Simulation summary

double perovskite La2MgHfO6 by DFT-r2SCAN → formation enthalpy -3.63 eV per atom
SrGa4 (I4/mmm) by DFT-PBE → volume per atom 21.8 Å^3/atom; vs observed: volume = 21.22 Å³/atom (120 K, diffraction)
CuS (cupric sulfide) (P6_522, hexagonal) by DFT-PBE → magnetic moment per atom 0.00 μB per atom
alpha-cesium chromium triiodide (P6_3/mmc, hexagonal) by DFT-PBE → magnetic moment per atom 0.80 μB per atom
ScFe2Ga (Fm-3m) by DFT-PBE → volume per atom 13.8 Å^3/atom
LaIn3 (Pm-3m) by DFT-r2SCAN → D_calc 7.41 g/cm3, formation energy ΔE_cp relative to the most competing phases 10 meV atom⁻¹, E_coh per atom 3.37 eV per atom, density of states at the Fermi energy 0.58 per eV per atom
KAs3O4Cl2 (P1) by r2SCANh → volume per atom 21.5 Å^3/atom
HfBrCl2 (Amm2, orthorhombic) by r2SCAN+rVV10 → magnetic moment per atom 0.00 μB per atom
CaInGaAs2 (P-3m1) by DFT-PBE → volume per atom 25.6 Å^3/atom
Mg3SnTaN5 (magnesium tin tantalum nitride) (C2/m, monoclinic) by DFT-r2SCAN → formation enthalpy -0.92 eV per atom
TiNi2Be3 (Pmn21) by DFT-r2SCAN → formation enthalpy -0.46 eV per atom
OsC2O2I3 (Cm, monoclinic) by r2SCAN+rVV10 → lattice energy U_L 178.2 kJ/mol